{"compound": "monoclinic ordered Sc₀.₆Al₀.₄N", "space_group": "C2/m, No. 12", "system": "(100) surface, 6.9 Å thick", "method": "r2SCAN meta-GGA", "ionization energy [eV]": 4.63}
{"compound": "orthorhombic ordered AlSe₀.₅S₀.₅", "space_group": "Pmn2₁, No. 31", "system": "(100) surface, 7.5 Å thick", "method": "PBE0@PBE", "ionization energy [eV]": 6.77}
{"compound": "tetragonal SiHfO₄", "space_group": "P4/nbm, No. 125", "system": "(100) surface, 10.1 Å thick", "method": "r2SCAN meta-GGA", "ionization energy [eV]": 7.87}
{"compound": "rhombohedral ordered CdS₀.₂₅Se₀.₂₅Te₀.₅", "space_group": "R3m, No. 160", "system": "(112̄0) surface, 6.6 Å thick", "method": "r2SCAN meta-GGA", "ionization energy [eV]": 5.71}
{"compound": "tetragonal GaAl₂As₃", "space_group": "I4̄m2, No. 119", "system": "(100) surface, 6.1 Å thick", "method": "DFT (PBE)", "ionization energy [eV]": 5.25}
{"compound": "MgCdSSe", "space_group": "P3m1", "system": "(11-20) surface, 16.7 Å film", "method": "HSE06@PBE", "ionization energy [eV]": 6.84}
{"compound": "trigonal Mg₃SSe₂", "space_group": "P3m1, No. 156", "system": "(112̄0) surface, 8.3 Å thick", "method": "r2SCAN meta-GGA", "ionization energy [eV]": 6.50}
{"compound": "Cd2SSe", "space_group": "P3m1", "system": "(11-20) surface, 8.4 Å film", "method": "DFT (PBEsol)", "ionization energy [eV]": 5.98}
{"compound": "monoclinic Al₄GeO₈", "space_group": "C2/m, No. 12", "system": "(001) surface, 7.6 Å thick", "method": "DFT (PBE)", "ionization energy [eV]": 6.63}
{"compound": "matlockite-type BaFCl", "space_group": "P4/nmm", "system": "(100) surface, 4.3 Å film", "method": "DFT (PBE)", "ionization energy [eV]": 7.24}
{"compound": "tetragonal NaInTe₂", "space_group": "I4/mcm, No. 140", "system": "(101) surface, 10.8 Å thick", "method": "DFT (PBE)", "ionization energy [eV]": 4.92}
{"compound": "orthorhombic ordered Cd₀.₅Hg₀.₅S", "space_group": "Pca2₁, No. 29", "system": "(100) surface, 10.8 Å thick", "method": "r²SCAN+D3(BJ)", "ionization energy [eV]": 6.02}
{"compound": "tetragonal Cu₄TiS₄", "space_group": "I4̄2m, No. 121", "system": "(001) surface, 20.9 Å thick", "method": "WC", "ionization energy [eV]": 5.78}
{"compound": "rhombohedral ordered In₀.₅Al₀.₅Sb", "space_group": "R3m, No. 160", "system": "(112̄0) surface, 9.1 Å thick", "method": "DFT-LDA", "ionization energy [eV]": 4.84}
{"compound": "SbAsO₄", "system": "F substituting for O (FO) (site 3 of 3) in a sheet, substituted fraction x = 1/16", "method": "PBEsol+D3", "remark": "doubtful", "ionization energy [eV]": 5.69}
{"compound": "trigonal La₃YO₆", "space_group": "P3m1, No. 156", "system": "(112̄0) surface, 5.8 Å thick", "method": "DFT (PBE)", "ionization energy [eV]": 3.65}
{"compound": "InGaAlAs3", "space_group": "Imm2", "system": "(100) surface, 8.2 Å film", "method": "HSE06@PBE", "ionization energy [eV]": 5.34}
{"compound": "hexagonal InAlS₃", "space_group": "P6₃/mmc, No. 194", "system": "(101̄0) surface, 13.5 Å thick", "method": "DFT-LDA", "ionization energy [eV]": 5.73}
{"compound": "claudetite I (arsenic trioxide)", "system": "two-dimensional (2D) nanosheet, number of layers: 2", "method": "r²SCAN+rVV10", "ionization energy [eV]": 6.33}
{"compound": "orthorhombic ordered In₀.₆Al₀.₄As₀.₄Sb₀.₆", "space_group": "Imm2, No. 44", "system": "(100) surface, 4.4 Å thick", "method": "DFT (PBE)", "ionization energy [eV]": 4.80}
{"compound": "orthorhombic KNaTe", "space_group": "Pnma, No. 62", "system": "(001) surface, 9.4 Å thick", "method": "PBE0@PBE", "ionization energy [eV]": 4.41}
{"compound": "alpha-germanium telluride", "space_group": "R3m, No. 160", "system": "(112̄0) surface, 6.3 Å thick", "method": "HSE06@PBE", "ionization energy [eV]": 5.22}
{"compound": "β-Mg2P2O7", "space_group": "C2/m", "system": "(110) surface, 15.0 Å film", "method": "DFT (PBE)", "ionization energy [eV]": 7.33}
{"compound": "VReSe3S", "system": "sheet", "method": "MS2", "remark": "doubtful", "ionization energy [eV]": 5.17}
{"compound": "orthorhombic In₂GaAs₂Sb", "space_group": "Imm2, No. 44", "system": "(100) surface, 8.6 Å thick", "method": "r2SCAN meta-GGA", "ionization energy [eV]": 5.08}
{"compound": "strontianite (strontium carbonate)", "system": "(001) surface, 17.0 Å thick", "method": "DFT (PBE)", "ionization energy [eV]": 4.49}
{"compound": "NaZnF3", "space_group": "Pnma", "system": "(001) surface, 10.8 Å film", "method": "HSE06@PBE", "ionization energy [eV]": 9.25}
{"compound": "SnPtS4", "space_group": "C2/m", "system": "sheet, 3 layers", "method": "DFT-LDA", "ionization energy [eV]": 6.14}
{"compound": "rock-salt tin selenide", "system": "(001) surface, 9.0 Å thick", "method": "SCAN", "ionization energy [eV]": 4.18, "observed": "SnSe (orthorhombic (GeS-type, Pnma)): ionisation energy = 4.92 eV ((100) face, XPS secondary cut-off)"}
{"compound": "α-quartz silica", "space_group": "P3₂21, No. 154", "system": "(0001) surface, 12.7 Å thick", "method": "r2SCAN meta-GGA", "ionization energy [eV]": 8.71, "observed": "SiO2 (amorphous): ionisation energy = 9.4 eV"}
{"compound": "wurtzite cadmium telluride", "system": "(112̄0) surface, 4.6 Å thick", "method": "HSE06@PBE", "ionization energy [eV]": 5.98, "observed": "CdTe (phase not stated): ionisation energy = 5.78 eV (p-type, quoted as hole affinity)"}
{"compound": "trigonal H₂P₂ZrO₆", "space_group": "P3̄m1, No. 164", "system": "two-dimensional (2D) nanosheet, number of layers: 2", "method": "HSE06 hybrid DFT", "ionization energy [eV]": 7.72}